GGA-PBEsol run on SnPb₂Ba₃S₆ [#5] finished: Hill-averaged shear modulus G_H = 22.65 GPa, VRH-averaged elastic modulus E = 57.45 GPa, maximum zone-centre vibrational frequency of the computational cell = 239.9 1/cm, ΔE_mix vs. C2/m Ba₅SnS₆ and C2/m Pb₅SnS₆ = 4.340 meV per atom, Poisson's ratio (Hill) = 0.268, longitudinal sound velocity v_l (polycrystalline) = 3.600 km s⁻¹
PET-MAD-S 1.6 (machine-learned potential) run on NaLiGeF₆ [#149] finished: Hill-averaged shear modulus G_H = 23.13 GPa, VRH-averaged elastic modulus E = 57.98 GPa, stiffness matrix element C11 = 83.23 GPa, stiffness matrix element C12 = 29.87 GPa, stiffness matrix element C13 = 21.57 GPa, stiffness matrix element C33 = 52.22 GPa
MACE-MPA-0 (machine-learned potential) run on ordered Ga₀.₅In₀.₅As₀.₂₅Sb₀.₇₅ [#160] finished: Hill-averaged shear modulus G_H = 20.52 GPa, VRH-averaged elastic modulus E = 53.43 GPa, stiffness matrix element C11 = 77.98 GPa, stiffness matrix element C12 = 31.61 GPa, stiffness matrix element C13 = 25.14 GPa, stiffness matrix element C33 = 84.36 GPa
PET-OMat-S (machine-learned potential) run on PbSi₄C [#44] finished: Hill-averaged shear modulus G_H = 34.50 GPa, VRH-averaged elastic modulus E = 90.59 GPa, Poisson's ratio (Hill) = 0.313, longitudinal sound velocity v_l (polycrystalline) = 5.197 km s⁻¹, S-wave velocity of the polycrystalline material = 2.713 km s⁻¹, Debye characteristic temperature from elastic data = 335.3 K
PET-OMAD-S (machine-learned potential) run on Mg3Cu6Al2Ga [C2/m] finished: Hill-averaged shear modulus G_H = 34.30 GPa, VRH-averaged elastic modulus E = 91.44 GPa, maximum zone-centre vibrational frequency of the computational cell = 325.2 1/cm, ΔE_mix vs. P4/mmm MgCu₂Ga and P4/mmm MgCu₂Al = 4.012 meV per atom, Poisson's ratio (Hill) = 0.333, longitudinal sound velocity v_l (polycrystalline) = 4.862 km s⁻¹
MACE-MPA-0 (machine-learned potential) run on CoPtSi [#129] finished: Hill-averaged shear modulus G_H = 51.29 GPa, VRH-averaged elastic modulus E = 142.5 GPa, stiffness matrix element C11 = 270.0 GPa, stiffness matrix element C12 = 167.6 GPa, stiffness matrix element C13 = 178.5 GPa, stiffness matrix element C33 = 358.7 GPa
MACE-MPA-0 (machine-learned potential) run on Co₂SrGeP [#107] finished: Hill-averaged shear modulus G_H = 37.74 GPa, VRH-averaged elastic modulus E = 96.09 GPa, stiffness matrix element C11 = 144.5 GPa, stiffness matrix element C12 = 44.42 GPa, stiffness matrix element C13 = 53.81 GPa, stiffness matrix element C33 = 73.31 GPa
PET-MAD-S 1.6 (machine-learned potential) run on IrNbP [#189] finished: Hill-averaged shear modulus G_H = 102.9 GPa, VRH-averaged elastic modulus E = 270.9 GPa, stiffness matrix element C11 = 450.5 GPa, stiffness matrix element C12 = 197.2 GPa, stiffness matrix element C13 = 168.9 GPa, stiffness matrix element C33 = 299.3 GPa
PET-OMAD-S (machine-learned potential) run on Ta₂O₅ [#65], under 1.5 GPa finished: Hill-averaged shear modulus G_H = 67.83 GPa, VRH-averaged elastic modulus E = 185.1 GPa, Poisson's ratio (Hill) = 0.364, longitudinal sound velocity v_l (polycrystalline) = 6.445 km s⁻¹, S-wave velocity of the polycrystalline material = 2.975 km s⁻¹, Debye characteristic temperature from elastic data = 417.2 K; vs experiment: Ta2O5 (amorphous): Young's modulus = 140 GPa (film); Ta2O5 (phase not stated): shear modulus = 58 GPa (effective C44 of textured sputtered film, surface acoustic waves), Poisson's ratio = 0.29 (film), longitudinal speed of sound = 4.8 km/s (textured sputtered film, surface acoustic waves), transverse speed of sound = 2.6 km/s (textured polycrystalline sputtered film)
PET-OMat-S (machine-learned potential) run on TiW₂NbC₄ [#35] finished: Hill-averaged shear modulus G_H = 163.7 GPa, VRH-averaged elastic modulus E = 415.6 GPa, Poisson's ratio (Hill) = 0.269, longitudinal sound velocity v_l (polycrystalline) = 6.981 km s⁻¹, S-wave velocity of the polycrystalline material = 3.922 km s⁻¹, Debye characteristic temperature from elastic data = 586.9 K
PET-OMAD-S (machine-learned potential) run on Mg₂CaSbAs [#156] finished: Hill-averaged shear modulus G_H = 30.00 GPa, VRH-averaged elastic modulus E = 73.60 GPa, stiffness matrix element C11 = 87.36 GPa, stiffness matrix element C12 = 31.91 GPa, stiffness matrix element C13 = 24.37 GPa, stiffness matrix element C33 = 71.26 GPa
PET-OMAD-S (machine-learned potential) run on Rb2ZnSnTe4 [I-42m] finished: Hill-averaged shear modulus G_H = 10.85 GPa, VRH-averaged elastic modulus E = 27.11 GPa, stiffness matrix element C11 = 29.94 GPa, stiffness matrix element C12 = 9.78 GPa, stiffness matrix element C13 = 9.77 GPa, stiffness matrix element C33 = 46.87 GPa
rVV10 run on Li2ThBr6 [P-31m] finished: Hill-averaged shear modulus G_H = 8.40 GPa, VRH-averaged elastic modulus E = 21.72 GPa, stiffness matrix element C11 = 36.76 GPa, stiffness matrix element C12 = 13.12 GPa, stiffness matrix element C13 = 8.70 GPa
PET-OMAD-S (machine-learned potential) run on ZnCdMgO₃ [#8] finished: Hill-averaged shear modulus G_H = 32.58 GPa, VRH-averaged elastic modulus E = 89.63 GPa, Poisson's ratio (Hill) = 0.376, longitudinal sound velocity v_l (polycrystalline) = 5.567 km s⁻¹, S-wave velocity of the polycrystalline material = 2.486 km s⁻¹, Debye characteristic temperature from elastic data = 353.9 K
SevenNet-0 (machine-learned potential) run on K₂RbTeF [#123] finished: Hill-averaged shear modulus G_H = 10.60 GPa, VRH-averaged elastic modulus E = 27.58 GPa, stiffness matrix element C11 = 38.90 GPa, stiffness matrix element C12 = 16.97 GPa, stiffness matrix element C13 = 13.80 GPa, stiffness matrix element C33 = 41.27 GPa
PET-OMat-S (machine-learned potential) run on CoNbO3 [R-3] (remark: not the ground state) finished: Hill-averaged shear modulus G_H = 43.66 GPa, VRH-averaged elastic modulus E = 118.3 GPa, stiffness matrix element C11 = 192.6 GPa, stiffness matrix element C12 = 107.1 GPa, stiffness matrix element C13 = 114.2 GPa, stiffness matrix element C33 = 165.8 GPa
MACE-MPA-0 (machine-learned potential) run on AlZnMgCuTe₄ [#82] finished: Hill-averaged shear modulus G_H = 17.89 GPa, VRH-averaged elastic modulus E = 47.29 GPa, maximum zone-centre vibrational frequency of the computational cell = 276.1 1/cm, ΔE_mix vs. I4̄2m CuZn₂AlTe₄ and I4̄2m CuMg₂AlTe₄ = 0.838 meV per atom, Poisson's ratio (Hill) = 0.322, longitudinal sound velocity v_l (polycrystalline) = 3.789 km s⁻¹
PET-MAD-S 1.6 (machine-learned potential) run on Ag2Te2Se [C2/m] finished: Hill-averaged shear modulus G_H = 8.18 GPa, VRH-averaged elastic modulus E = 23.41 GPa, Poisson's ratio (Hill) = 0.431, longitudinal sound velocity v_l (polycrystalline) = 3.137 km s⁻¹, S-wave velocity of the polycrystalline material = 1.093 km s⁻¹, Debye characteristic temperature from elastic data = 123.8 K
SevenNet-l3i5 (machine-learned potential) run on Ti2N2O [I4/mmm] finished: Hill-averaged shear modulus G_H = 30.29 GPa, VRH-averaged elastic modulus E = 86.04 GPa, stiffness matrix element C11 = 197.5 GPa, stiffness matrix element C12 = 187.8 GPa, stiffness matrix element C13 = 143.9 GPa, stiffness matrix element C33 = 277.4 GPa
MACE-MPA-0 (machine-learned potential) run on Cu2Ag2SnSb [P4mm] finished: Hill-averaged shear modulus G_H = 20.27 GPa, VRH-averaged elastic modulus E = 55.77 GPa, stiffness matrix element C11 = 88.39 GPa, stiffness matrix element C12 = 65.20 GPa, stiffness matrix element C13 = 63.33 GPa, stiffness matrix element C33 = 118.4 GPa
MACE-MPA-0 (machine-learned potential) run on TiSnSiGeO₇ [#1] finished: Hill-averaged shear modulus G_H = 50.23 GPa, VRH-averaged elastic modulus E = 129.1 GPa, Poisson's ratio (Hill) = 0.285, longitudinal sound velocity v_l (polycrystalline) = 6.085 km s⁻¹, S-wave velocity of the polycrystalline material = 3.339 km s⁻¹, Debye characteristic temperature from elastic data = 474.9 K
PET-MAD-S 1.6 (machine-learned potential) run on Nb₄Al [#87] finished: Hill-averaged shear modulus G_H = 40.53 GPa, VRH-averaged elastic modulus E = 110.6 GPa, stiffness matrix element C11 = 190.9 GPa, stiffness matrix element C12 = 99.25 GPa, stiffness matrix element C13 = 115.9 GPa, stiffness matrix element C33 = 180.2 GPa
PET-MAD-S 1.6+D3(BJ) (machine-learned potential) run on ordered Hg₀.₅Zn₀.₅SiP₂ [#82] finished: Hill-averaged shear modulus G_H = 47.47 GPa, VRH-averaged elastic modulus E = 119.9 GPa, stiffness matrix element C11 = 127.4 GPa, stiffness matrix element C12 = 63.11 GPa, stiffness matrix element C13 = 64.06 GPa, stiffness matrix element C33 = 122.2 GPa
MACE-MPA-0 (machine-learned potential) run on SnPdNi₂ [#63] finished: Hill-averaged shear modulus G_H = 49.55 GPa, VRH-averaged elastic modulus E = 133.8 GPa, Poisson's ratio (Hill) = 0.351, longitudinal sound velocity v_l (polycrystalline) = 4.627 km s⁻¹, S-wave velocity of the polycrystalline material = 2.219 km s⁻¹, Debye characteristic temperature from elastic data = 307.2 K
GGA-PBEsol run on NaK2Rb2F5 [C2/m] finished: Hill-averaged shear modulus G_H = 16.40 GPa, VRH-averaged elastic modulus E = 41.70 GPa, Poisson's ratio (Hill) = 0.272, longitudinal sound velocity v_l (polycrystalline) = 4.011 km s⁻¹, S-wave velocity of the polycrystalline material = 2.246 km s⁻¹
PET-MAD-S 1.6 (machine-learned potential) run on W₃Ta₂Ti [#123] finished: Hill-averaged shear modulus G_H = 46.00 GPa, VRH-averaged elastic modulus E = 127.9 GPa, stiffness matrix element C11 = 248.0 GPa, stiffness matrix element C12 = 167.6 GPa, stiffness matrix element C13 = 170.7 GPa, stiffness matrix element C33 = 237.6 GPa
PET-OMAD-S (machine-learned potential) run on epsilon-FeSi finished: Hill-averaged shear modulus G_H = 127.9 GPa, VRH-averaged elastic modulus E = 319.8 GPa, ΔE relative to the CsCl-type structure = -1.39 meV per atom, Poisson's ratio (Hill) = 0.250, longitudinal sound velocity v_l (polycrystalline) = 7.667 km s⁻¹, S-wave velocity of the polycrystalline material = 4.424 km s⁻¹; vs experiment: shear modulus = 116.5 GPa (ultrasonic interferometry with synchrotron X-rays), Young's modulus = 310 GPa
PET-OMat-S (machine-learned potential) run on ordered CdSi₀.₅Ge₀.₅P₀.₅As₁.₅ [#1] finished: Hill-averaged shear modulus G_H = 29.95 GPa, VRH-averaged elastic modulus E = 76.50 GPa, Poisson's ratio (Hill) = 0.277, longitudinal sound velocity v_l (polycrystalline) = 4.462 km s⁻¹, S-wave velocity of the polycrystalline material = 2.478 km s⁻¹, Debye characteristic temperature from elastic data = 282.0 K
PET-OMAD-S (machine-learned potential) run on ordered In₀.₂₅Ga₀.₂₅Al₀.₅Sb [#38] finished: Hill-averaged shear modulus G_H = 26.23 GPa, VRH-averaged elastic modulus E = 66.75 GPa, Poisson's ratio (Hill) = 0.272, estimated Vickers hardness (empirical correlation) = 3.961 GPa, longitudinal sound velocity v_l (polycrystalline) = 4.104 km s⁻¹, S-wave velocity of the polycrystalline material = 2.296 km s⁻¹
PET-MAD-S 1.6 (machine-learned potential) run on InBN₂ [#115] finished: Hill-averaged shear modulus G_H = 101.1 GPa, VRH-averaged elastic modulus E = 263.2 GPa, stiffness matrix element C11 = 384.8 GPa, stiffness matrix element C12 = 73.37 GPa, stiffness matrix element C13 = 164.9 GPa, stiffness matrix element C33 = 445.1 GPa
Stillinger-Weber (force field) run on ordered HgS₀.₅Se₀.₂₅Te₀.₂₅ [#8] finished: Hill-averaged shear modulus G_H = 18.98 GPa, VRH-averaged elastic modulus E = 51.13 GPa, Poisson's ratio (Hill) = 0.347, longitudinal sound velocity v_l (polycrystalline) = 3.178 km s⁻¹, S-wave velocity of the polycrystalline material = 1.539 km s⁻¹, Debye characteristic temperature from elastic data = 170.0 K
SevenNet-0 (machine-learned potential) run on ordered Mg₀.₅Cd₀.₂₅Hg₀.₂₅Se [#6] finished: Hill-averaged shear modulus G_H = 9.05 GPa, VRH-averaged elastic modulus E = 23.87 GPa, Poisson's ratio (Hill) = 0.319, longitudinal sound velocity v_l (polycrystalline) = 2.694 km s⁻¹, S-wave velocity of the polycrystalline material = 1.390 km s⁻¹, Debye characteristic temperature from elastic data = 149.1 K